DFT results

PET-OMat-S+D3(BJ) (machine-learned potential) run on Al3InP2AsSb (Pm, #6) finished: atomic volume = 24 Å³ per atom
SevenNet-l3i5 (machine-learned potential) run on LiGaTe2 (R3m, #160) finished: atomic volume = 31 Å³ per atom
DFT (PBEsol) run on ZnP2 (I4122) finished: atomic volume = 18 Å³ per atom; vs measured: ZnP2 (P43212): volume = 19.82 Å³/atom (diffraction)
DFT-LDA run on In6SbP3As2 (P3m1, #156) finished: atomic volume = 27 Å³ per atom
DFT (PBE) run on FePt2Ni (P4/mmm, #123) finished: atomic volume = 14 Å³ per atom
PET-OMAD-S (machine-learned potential) run on TaZrN (P4/nmm, #129) finished: atomic volume = 15 Å³ per atom
DFT (PBEsol) run on CuAu-ordered AgInSe2 finished: atomic volume = 27 Å³ per atom; vs measured: AgInSe2 (I-42d): volume = 27.00 Å³/atom (diffraction)
DFT (r2SCAN) run on anti-CdCl2-type Y2C finished: atomic volume = 23 Å³ per atom; vs measured: volume = 22.71 Å³/atom (diffraction)
SevenNet-0 (machine-learned potential) run on LiCuAgTeS3I (P1) finished: atomic volume = 25 Å³ per atom
MACE-MPA-0 (machine-learned potential) run on ScAlN2 (C2/m) finished: atomic volume = 10 Å³ per atom
PET-OMat-S (machine-learned potential) run on TiNbMn3Fe (Cmc21) finished: atomic volume = 13 Å³ per atom
PET-MAD-S 1.6 (machine-learned potential) run on YScInAlN4 (Pm, #6) finished: atomic volume = 12 Å³ per atom